Calculated properties

[revPBE] CrB-type NbB in Cmcm: enthalpy of formation = -0.80 eV/atom
[r²SCAN] phosphoric acid (H3PO4) in P21/c: cell volume per atom = 10.0 Å³/atom; vs experiment: volume = 9.01 Å³/atom (295 K, diffraction)
[rev-vdW-DF2] L12 Pt3Y: a-axis length = 4.098 Å; vs experiment: a = 4.075 Å (ordered Cu3Au type)
[PBE+D3] Au2Lu in I4/mmm: enthalpy of formation = -0.86 eV/atom
[B3LYP] cubic yttrium oxide, geometry: r2SCAN: calculated band-gap energy = 6.08 eV; vs experiment: band gap = 5.6 eV (approximate)
[PBE+D3] YLF (LiYF4) in I41/a: elastic stiffness coefficient c33 = 158 GPa, elastic stiffness coefficient c44 = 37.9 GPa, elastic stiffness coefficient c66 = 23.7 GPa; vs experiment: C33 = 156 GPa (ultrasonic), C44 = 40.6 GPa (ultrasonic), C66 = 17.7 GPa (ultrasonic)
[rVV10] B1 cadmium oxide: a-axis length = 4.783 Å; vs experiment: a = 4.694 Å (NaCl structure, 298 K)
[vdW-DF3-opt2] Cs2CdGe3Se8 in P212121: calculated band-gap energy = 1.20 eV; vs experiment: band gap = 2.49 eV (orthorhombic)
[HSE06, corrected for spin-orbit coupling] livingstonite HgS8Sb4: enthalpy of formation = -0.24 eV/atom
[BLYP] mercury chromium sulfide (HgCr2S4) in Fd-3m: enthalpy of formation = -0.56 eV/atom
[r²SCAN+rVV10] Tl4PbTe3 in I4/mcm: cell volume per atom = 32.3 Å³/atom; vs experiment: volume = 31.96 Å³/atom (diffraction)
[PBE+D3, Reuss's bound, as under hydrostatic pressure] barium manganese fluoride (BaMnF4) in Cmc21: bulk modulus B = 51 GPa